Simulation summary

When hexagonal TaP in P-6m2, hexagonal (on the lattice of MoP) is calculated with DFT (PBE), the density of states within about 0.2 eV of the Fermi energy is 0.149 states/eV per atom.

When tetragonal Cu6AuSn in P4/mmm, tetragonal is calculated with DFT (PBE), the density of states within about 0.2 eV of the Fermi energy is 0.328 states/eV per atom.

When Ti2C in R-3m (-1.5% biaxial strain in the (10-10) plane) is calculated with SCAN, the density of states within about 0.2 eV of the Fermi energy is 0.577 states/eV per atom and the mean magnitude of the group velocity on the Fermi surface is 3.181 10⁵ m/s.

When AgCrSeTe in R3m (-3% biaxial strain in the (0001) plane) is calculated with DFT (PBEsol), the density of states within about 0.2 eV of the Fermi energy is 0.458 states/eV per atom, the mean magnitude of the group velocity on the Fermi surface is 3.859 10⁵ m/s, the electron spin polarization in an energy window around EF is 91.03 %, the largest single-site spin moment (m_max) is 2.898 μ_B, the energy difference ΔE with respect to the unstrained lattice is 8.499 meV atom⁻¹ and the mean in-plane stress σ∥ (positive = tensile) is -1.365 GPa.

When monoclinic ordered W0.6Mo0.4 in C2/m, monoclinic (+4.5% shear strain between [001] and [010]) is calculated with DFT (PBE), the density of states within about 0.2 eV of the Fermi energy is 0.520 states/eV per atom.

When trigonal CoPd in P3m1, trigonal (spins ferromagnetic) is calculated with WC, the density of states within about 0.2 eV of the Fermi energy is 1.211 states/eV per atom, the electron spin polarization in an energy window around EF is -63.16 % and the largest single-site spin moment (m_max) is 2.022 μ_B. Experiment gives CoPd (alloy, Fm-3m) an ordered moment of 2 μB (for Co, neutron diffuse scattering).

When cubic Mg2Pb in Fm-3m, cubic is calculated with DFT (PBE), the density of states within about 0.2 eV of the Fermi energy is 0.099 states/eV per atom.

We ran LDA+SOC on SnSiGe2 in R3m (remark: doubtful) and found that its density of states within about 0.2 eV of the Fermi energy is 0.055 states/eV per atom.

We ran DFT (LDA) on tetragonal Nb2TaCN2 in I4mm, tetragonal (on the lattice of Nb2VCN2) and found that its density of states within about 0.2 eV of the Fermi energy is 0.431 states/eV per atom.

When orthorhombic W2Ag in Fmmm, orthorhombic is calculated with DFT (PBEsol), the density of states within about 0.2 eV of the Fermi energy is 0.700 states/eV per atom, the mean magnitude of the group velocity on the Fermi surface is 5.175 10⁵ m/s, the direction-averaged Drude plasma frequency is 6.368 eV and the ρ × λ (directional average) is 7.760 10⁻¹⁶ Ω m².

We ran DFT (PBE) on rhombohedral HfWCAl in R3m, rhombohedral and found that its density of states within about 0.2 eV of the Fermi energy is 0.448 states/eV per atom and its mean magnitude of the group velocity on the Fermi surface is 4.045 10⁵ m/s.

We ran DFT (LDA) on orthorhombic Mn2AuAl in Pmmm, orthorhombic (+0.75% biaxial strain in the (001) plane) and found that its density of states within about 0.2 eV of the Fermi energy is 0.913 states/eV per atom, its mean magnitude of the group velocity on the Fermi surface is 2.821 10⁵ m/s, its electron spin polarization in an energy window around EF is -37.05 % and its largest single-site spin moment (m_max) is 2.721 μ_B.

We ran WC on cubic Cu2AgSn in Fm-3m, cubic and found that its density of states within about 0.2 eV of the Fermi energy is 0.211 states/eV per atom and its mean magnitude of the group velocity on the Fermi surface is 12.61 10⁵ m/s.

We ran DFT (r2SCAN) on trigonal VMoN2 in P-3m1, trigonal and found that its density of states within about 0.2 eV of the Fermi energy is 0.476 states/eV per atom and its mean magnitude of the group velocity on the Fermi surface is 4.847 10⁵ m/s.

When LiGaSSe in P-6m2 is calculated with optB88-vdW, the density of states within about 0.2 eV of the Fermi energy is 0.401 states/eV per atom.

We ran LAK on tetragonal Hf4WN5 in I4/mmm, tetragonal (remark: doubtful) and found that its density of states within about 0.2 eV of the Fermi energy is 0.318 states/eV per atom.